1. Ca<sub>2</sub>Ir<sub>3</sub>AuGe<sub>4</sub> (calcium iridium gold germanide) (space group #115): DFT-HSE06 density of electronic states g(E) within roughly 0.4 eV on either side of the Fermi level 0.463 states/eV per atom
2. Sc3Ru2Au (space group P4/mmm), (110) surface, 9.2 Å film: DFT-r2SCAN calculated energy band gap 0.0 eV
3. In<sub>2</sub>Sb<sub>4</sub>Te<sub>9</sub> (space group #8), sheet, 2 ML: r2SCAN+D3(BJ) energy of cleavage 0.4 J/m^2
4. Sr-Ti-Pt-Al compound SrTiPt<sub>2</sub>Al (space group #119), point defect Sn<sub>Al</sub>, sublattice concentration 1/5: OFR2 (remark: doubtful: it includes the strain energy of another functional's geometry) substitutional energy 0.5 eV
5. RbTiSe2, (001) film, about 8 Å thick (on the ordered crystal's own axes), with Te for the outermost Se: BLYP largest on-site spin moment 0.897 μ_B
6. CuPtF<sub>6</sub> (copper platinum fluoride) (space group #148), point defect Rh<sub>Pt</sub>, sublattice concentration 1/4: DFT-PBEsol substitutional energy -1.0 eV
7. CuMoO4-III (space group P-1), (100) surface, 13.9 Å film: TM (remark: not the ground state) net spin moment 0.2 Bohr magnetons per atom
8. Sr-Ca-Mg compound Sr<sub>2</sub>CaMg<sub>3</sub> (space group #123): MACE-MPA-0 (machine-learned potential) ΔH<sub>f</sub> -0.1 eV per atom
9. Ca6Sn2NF (space group Fm-3m): DFT-HSE06 median of the energy distribution of optical transitions 2.986 eV
10. AgCNO (space group #11), point defect P<sub>O</sub>, sublattice concentration 1/8: r2SCAN+D3(BJ) substitutional energy 1.5 eV
11. chalcopyrite-type zinc germanium phosphide, point defect Se<sub>P</sub>, sublattice concentration 1/16: DFT-HSE06 calculated largest energy gap near the Fermi level 1.296 eV, calculated energy gap between occupied and unoccupied states 0.000 eV; vs lab value: undoped ZnGeP2 (I-42d): band gap = 2.0 eV (single crystal, absorption edge and electroreflectance)
12. Pd-Ni-Zn compound Pd<sub>2</sub>Ni<sub>2</sub>Zn<sub>3</sub> (space group #166), (10-11) surface plane, thickness t = 10.5 Å: DFT-r2SCAN workfunction 4.2 eV